Formula & Symmetry & System & Theory & Remark & Result & lab value \\
\hline
monoclinic Cu4AgNi & #8 & - & PBE & - & unit-cell parameter a 8.296 angstrom; b-axis lattice constant 3.694 angstrom; lattice parameter c 5.256 angstrom; mass density 9.130 g/cm^3; mean nearest-neighbour distance 2.558 angstrom; cell angle beta (conventional cell) 108.2 ° & - \\
cubic PbZrO3 (lead zirconate) & #221 & with the lattice vectors of PbTiO3 & optB88-vdW & - & G_VRH 117.0 GPa; E_VRH 312.4 GPa; C11 608.4 GPa; C12 168.5 GPa; C44 74.56 GPa & - \\
tetragonal HfGeO4 (hafnium germanate) & #119 & - & r2SCAN & doubtful: it includes the strain energy of another functional's geometry & E_f -2.76 eV atom⁻¹ & - \\
orthorhombic ZnFe2B2 & #65 & - & PBE & - & net magnetization 0.42 μB per atom & - \\
monoclinic GaInSe3 & #12 & - & r2SCAN & - & volume per atom 25.0 Å^3/atom & - \\
B1 vanadium carbide & - & - & rev-vdW-DF2 & - & volume per atom 8.9 Å^3/atom & volume 9.14 Å³/atom (diffraction) \\
tetragonal FeLi2Te2 & #115 & +0.5% (001) biaxial strain & PBE & not the ground state & unit-cell parameter a 4.432 angstrom; lattice parameter c 6.627 angstrom; mass density 4.146 g/cm^3; mean nearest-neighbour distance 2.734 angstrom; shortest Li nearest-neighbour distance 2.711 angstrom; longest center-to-vertex distance in the Li coordination polyhedron 2.825 angstrom & - \\
trigonal FeCu2SSe2 & #156 & +2% [11-20] uniaxial strain & PBEsol & - & unit-cell parameter a 3.745 angstrom; lattice parameter c 17.11 angstrom; mass density 5.871 g/cm^3; mean nearest-neighbour distance 2.287 angstrom; shortest S nearest-neighbour distance 2.202 angstrom; longest center-to-vertex distance in the S coordination polyhedron 2.491 angstrom & - \\
monoclinic TiNb3O8 & #12 & - & LDA & doubtful & net magnetization 0.00 μB per atom & - \\
orthorhombic V3WO8 & #65 & - & SevenNet-l3i5 (machine-learned potential) & - & G_VRH 71.22 GPa; E_VRH 191.7 GPa & - \\
wurtzite SiGe & #186 & pressure: 4 GPa & GFN1-xTB (tight binding) & - & relative enthalpy ΔH (vs. zincblende) 12.92 meV atom⁻¹ & - \\
cubic zirconia & - & - & r2SCAN & - & effective mass of electrons 0.85 m_e & - \\
B20 CoGe & P213 & - & PBEsol & without LO-TO splitting & ω_max(Γ) 299 1/cm & - \\
YScGaN3 & P3m1 & -1.5% biaxial strain in the (0001) plane & PBE & - & strain energy 7.323 meV atom⁻¹; ⟨σ_∥⟩ (tension positive) -6.518 GPa & - \\
orthorhombic HfSi2O6 & #21 & - & AM05 & - & calculated E_g (direct) 5.251 eV & - \\
zinc-blende ZnS & #216 & - & PET-MAD-S 1.6 (machine-learned potential) & - & volume per atom 19.6 Å^3/atom & volume 19.84 Å³/atom (diffraction) \\
rhombohedral Bi2AlIn & #166 & - & PBEsol & without LO-TO splitting & ω_max(Γ) 186 1/cm & - \\
PbSnBr4 & R-3m & - & rev-vdW-DF2 & - & lowest Γ-point phonon frequency excluding acoustic modes (imaginary reported as negative) 16.10 1/cm & - \\
Mo7W & Im-3m & - & PBEsol & - & DOS within ~0.2 eV of E_F 0.558 states/eV per atom & - \\
orthorhombic Zr2PbSnO6 & #25 & - & PBE & - & E_f -2.47 eV atom⁻¹ & - \\
hexagonal CuNi & #187 & - & PBEsol & - & E_f 0.03 eV atom⁻¹ & - \\
orthorhombic CaSrO2 & #62 & - & PBEsol & - & E_f -2.84 eV atom⁻¹ & - \\
14H-silicon carbide & - & -0.8% [11-20] uniaxial strain & PBEsol & - & unit-cell parameter a 3.079 angstrom; lattice parameter c 35.28 angstrom; mass density 3.234 g/cm^3; mean nearest-neighbour distance 1.880 angstrom; shortest Si nearest-neighbour distance 1.879 angstrom; longest center-to-vertex distance in the Si coordination polyhedron 1.893 angstrom & unstrained SiC (P3m1): a = 3.08, c = 35.277 Å (diffraction); unstrained SiC (phase not stated): density 3.2 g/cm³ (fibre) \\
orthorhombic AlGaSb2 & #26 & shear strain of +5.4% between the [100] and [010] directions & PBEsol & doubtful: the gap is so narrow that the bands may be crossed or inverted & calculated bandgap energy 0.14 eV & - \\